DFT results

At the DFT (PBE) level, Ir2PtNiSi4 in Pm shows a lattice constant a of 5.377 Å, a lattice constant b of 3.513 Å, a lattice constant c of 6.015 Å, a density of 10.97 g/cm³, a mean distance to the nearest neighbour of 2.387 Å and a β of the conventional cell of 90.11 °.
According to DFT (r2SCAN), Si2CGe in R3m has a density of states at the Fermi level of 0.158 states/eV per atom and a mean Fermi velocity of 6.542 10⁵ m/s.
According to PET-MAD-S 1.6 (machine-learned potential), Sn2Mo2S7Se in P3m1 (remark: doubtful: it includes the strain energy of another functional's geometry) has a formation energy of -0.47 eV per atom.
At the PET-OMat-S (machine-learned potential) level, GeSi3O8 in Cmmm (uniaxially strained by -1.5% along [010]) shows a volume of 8.3 Å³ per atom.
At the PET-OMAD-S (machine-learned potential) level, ZrSi2O6 in C222 (-4.5% equibiaxial strain in (100)) shows an energy relative to the unstrained cell of 26.50 meV/atom and a mean in-plane stress, positive in tension of -5.399 GPa.
At the DFT (PBEsol) level, K2Sn2O3 in I213 (+0.8% equibiaxial strain in (111)) (remark: doubtful) shows a mean electron effective mass of 0.61 electron masses.
Measurements on unstrained GaAs (F-43m) find a volume of 22.59 Å³/atom (diffraction). According to MACE-MPA-0+D3(BJ) (machine-learned potential), SC16 gallium arsenide (-1.5% equibiaxial strain in (111)) has a volume of 20.8 Å³ per atom.
According to rev-vdW-DF2, AlBN2 in Amm2 has a mean electron effective mass of 0.49 electron masses.
At the LDA (VWN) level, fcc tungsten shows a density of states within about 0.2 eV of the Fermi level of 1.250 states/eV per atom and a mean Fermi velocity of 5.044 10⁵ m/s.
At the PET-OMat-S (machine-learned potential) level, Cd2SSe in P4/mmm (at 2 GPa) shows a volume of 21.7 Å³ per atom.
At the DFT (PBE) level, Mg4Sn3SiP8 in P3m1 shows a lowest optical phonon at the zone centre (negative if imaginary) of 54.54 cm⁻¹.
According to DFT (PBEsol), Ta5N6 in P63/mcm (+2% equibiaxial strain in (0001)) has an energy relative to the unstrained cell of 16.20 meV/atom and a mean in-plane stress, positive in tension of 11.62 GPa.
According to LAK, HfS2 in P63mc (remark: doubtful: it includes the strain energy of another functional's geometry) has a formation energy of -1.83 eV per atom.
According to PET-MAD-S 1.6 (machine-learned potential), MgNbMo2 in P2/m has a volume of 16.8 Å³ per atom.
At the DFT (PBEsol) level, In3GaO6 in R32 (+2.25% equibiaxial strain in (10-10)) (remark: doubtful) shows a hole mass (harmonic mean over directions) of 1.459 m_e.
At the DFT (PBE) level, TaOTe in Pmn21 (on the lattice of TaOSe) shows a density of states within about 0.2 eV of the Fermi level of 0.588 states/eV per atom.